gallium arsenide, +3% uniaxial strain along [001] by PBE => volume 24.1 Å³ per atom; vs observed: unstrained GaAs (F-43m): volume 22.59 Å³/atom (diffraction)
InAlN2 [P3m1] by AM05 => volume 13.0 Å³ per atom
rock-salt InP [Fm-3m] by r²SCAN => volume 20.8 Å³ per atom; vs observed: InP (F-43m): volume 25.41 Å³/atom (diffraction)
γ-TiAl [P4/mmm], at 6 GPa by PET-OMAD-S (machine-learned potential) => volume 15.0 Å³ per atom
ordered Hf0.5Zr0.5N [P4/mmm] by LDA => volume 11.3 Å³ per atom
SrPd2Ge2 [I4/mmm] by r²SCAN => volume 19.9 Å³ per atom
Nb2InC MAX phase [P63/mmc] by r²SCAN => volume 15.8 Å³ per atom
delta-Ni2Al3 [P-3m1] by r²SCAN => volume 13.5 Å³ per atom
CuAu-type NaBi by rev-vdW-DF2 => volume 29.3 Å³ per atom
AuGa2 [Fm-3m] by PBE => volume 19.9 Å³ per atom; vs observed: volume 18.57 Å³/atom (diffraction)
ruthenium dioxide [P4_2/mnm], +0.75% uniaxial strain along [110] by r²SCAN => volume 10.4 Å³ per atom; vs observed: unstrained RuO2 (P42/mnm): volume 10.46 Å³/atom (diffraction)
gallium phosphide, at 1 GPa by revPBE => volume 21.4 Å³ per atom; vs observed: GaP (F-43m) at ambient pressure: volume 20.24 Å³/atom (diffraction)
ZnSiN2 [R-3m], +3% uniaxial strain along [1-100] by SevenNet-l3i5 (machine-learned potential) => volume 9.1 Å³ per atom
diniobium carbide [P-3m1], at 6 GPa by PBE+rVV10L => volume 13.7 Å³ per atom
zinc germanium nitride [R-3m], +2.4% biaxial strain in the (0001) plane by PET-OMat-S (machine-learned potential) => volume 10.2 Å³ per atom; vs observed: unstrained ZnGeN2 (Pna21): volume 11.40 Å³/atom (diffraction)
In2AlPAs2 [I-4m2] by r²SCAN => volume 25.6 Å³ per atom
CdCl2-type cadmium bromide, at 2 GPa by PBE+D3(BJ) => volume 26.9 Å³ per atom
NiCuAl2 [P4/mmm] by LDA => volume 11.8 Å³ per atom
ScInGaN3 [P3m1] by PET-MAD-S 1.6 (machine-learned potential) => volume 11.0 Å³ per atom
Ni2AgSi [Fm-3m] by PBEsol => volume 12.2 Å³ per atom
Ta3TiC4 [P4/mmm] by PET-OMAD-S (machine-learned potential) => volume 10.7 Å³ per atom
delafossite silver indium oxide by PBEsol => volume 14.7 Å³ per atom; vs observed: volume 14.63 Å³/atom (diffraction)
B2AsSb [P-4m2], at 4 GPa by PET-OMat-S (machine-learned potential) => volume 15.6 Å³ per atom
YScInN3 [P3m1] by PBEsol => volume 12.7 Å³ per atom